Calculated properties

Crystal  Symmetry  System  Functional  Remark  Result  observed
TiVGe2Si2  F222  +1.12% [001]/[100] shear strain  MACE-MPA-0 (machine-learned potential)  -  energy relative to the unstrained structure 0.654 meV per atom; shear stress τ 1.305 GPa  -
AlGaP2  P-4m2  -  rSCAN  -  cell volume per atom 20.5 Å³ per atom  -
Ni4GeSi3  Pm  -  SevenNet-l3i5 (machine-learned potential)  -  Hill shear modulus 50.56 GPa; modulus of elasticity (Hill average) 138.3 GPa  -
SnPtS3Se  P3m1  ε_biax = +1.6% in the (0001) plane  HSE06@PBE  -  calculated minimum direct energy gap 1.731 eV  -
W2SSe3  P-6m2  -  SevenNet-l3i5+D3(BJ) (machine-learned potential)  -  cell volume per atom 19.3 Å³ per atom  -
rock-salt magnesium oxide  -  ε_biax = +3% in the (001) plane  GGA-PBEsol  without LO-TO splitting  ω_max(Γ) 457 cm-1  unstrained MgO (rocksalt, Fm-3m): highest zone-centre phonon = 401 cm⁻¹ (powder, IR absorption)
GaTe (gallium telluride)  -  2D form  r²SCAN  -  EA 3.70 eV  -
In2Ga2P3Sb  Amm2  -  MACE-MPA-0 (machine-learned potential)  -  compression modulus 62 GPa  -
L12 LuAl3  -  ε_biax = +1% in the (001) plane  PET-OMAD-S (machine-learned potential)  without LO-TO splitting  ω_max(Γ) 245 cm-1  -
W2MoReSe8  P3m1  ε_biax = -2.25% in the (10-10) plane  LDA  -  electronic density of states near the Fermi level (within about 0.4 eV) 0.243 states/eV per atom; highest spin magnetic moment among all atomic sites 0.004 Bohr magnetons  -
Cs2PbF6  Fm-3m  -  PBE+D3(BJ)  -  heat of formation -2.44 eV atom⁻¹  -
Cs4Fe2S5  Cm  -  r²SCAN  not the ground state  net spin moment 0.73 μB per atom  -
TiVO4  I-4m2  starting from the F222 structure  SCAN  doubtful: it includes the strain energy of another functional's geometry  energy difference ΔE with respect to the I-4m2 phase -0.03 meV per atom  -
rutile hafnium oxide  -  under uniaxial strain of +3.6% in the [100] direction, other dimensions fixed  GGA-PBE  -  energy relative to the unstrained structure 12.81 meV per atom; uniaxial stress (+ tensile, − compressive) 8.910 GPa  -
MnTi2SnO6  R3  -  GGA-PBEsol  -  cell volume per atom 11.3 Å³ per atom  -
HfMo2CN2  P3m1  -  LAK  -  heat of formation -0.56 eV atom⁻¹  -
Rb4Ni2O5  P21/c  -  PBE+U  -  lattice parameter along the a axis 7.176 Å; lattice constant b 5.979 Å; cell length c 10.15 Å; conventional unit-cell parameter β 98.70 °  -
PbSb  Fm-3m  -  MS2  doubtful: the k-mesh, or the interpolation on it, may be too coarse  electronic density of states near the Fermi level (within about 0.2 eV) 0.612 states/eV per atom; average v_F 12.44 10⁵ m/s  -
CSi3  P-4m2  P = 9 GPa  GGA-PBE  without LO-TO splitting  ω_max(Γ) 666 cm-1  -
Au3PdSn4  P-3m1  -  GGA-PBEsol  -  heat of formation -0.30 eV atom⁻¹  -
CsAu3O2  P-3m1  -  GGA-PBE  -  density 7.231 g/cm3; average nearest-neighbour interatomic distance 2.355 Å; lattice parameter along the a axis 6.177 Å; cell length c 5.253 Å; avg. NN distance at the Au site (2 neighbors) 2.042 Å  -
AsSbSTe2  -  2D form, biaxial strain ε_∥ = +3%  PBE+D3(BJ)  doubtful  EA 5.38 eV  -
Pb2TiSnO6  Pmm2  +1.5% biaxial strain in the (001) plane, other dimensions held  LDA  -  direction-averaged hole mass m_h (harmonic mean) 0.581 m₀; energy relative to the unstrained structure 6.260 meV per atom; average in-plane stress (σ_xx + σ_yy)/2 (tensile > 0) 5.008 GPa  -
2H-SiC  P63mc  +1.5% shear strain between [1-100] and [0001]  CHGNet 0.3.0 (machine-learned potential)  -  energy relative to the unstrained structure 0.326 meV per atom; shear stress τ 0.681 GPa  -
Pd2Pb3  P-3m1  -  PET-MAD-S 1.6 (machine-learned potential)  -  Hill shear modulus 12.87 GPa; modulus of elasticity (Hill average) 36.28 GPa; C11 82.82 GPa; C12 55.29 GPa; C13 62.62 GPa; C33 75.22 GPa  -
AlPS4 (aluminum thiophosphate)  I222  -  HSE  -  calculated minimum direct energy gap 3.818 eV  -
NbTiRu2O8  P2/m  -  LAK  -  electronic density of states near the Fermi level (within about 0.4 eV) 0.560 states/eV per atom  -
Ti2WCu3  P3m1  P = 15 GPa  r²SCAN  -  cell volume per atom 13.0 Å³ per atom  -
Co3NiSi4  R3  under uniaxial strain of +2.4% in the [0001] direction, other dimensions fixed  GGA-PBE  -  electronic density of states near the Fermi level (within about 0.2 eV) 0.402 states/eV per atom  -
SiGeO4  F-43m  -  HSE  -  calculated band gap 5.78 eV  -
CrMoN2  Pmm2  -  GGA-PBE  -  longest Cr–X distance (X = first-shell neighbor) 2.087 Å  -
CSi5  P-6m2  -  AM05  doubtful: it includes the strain energy of another functional's geometry  heat of formation 0.28 eV atom⁻¹  -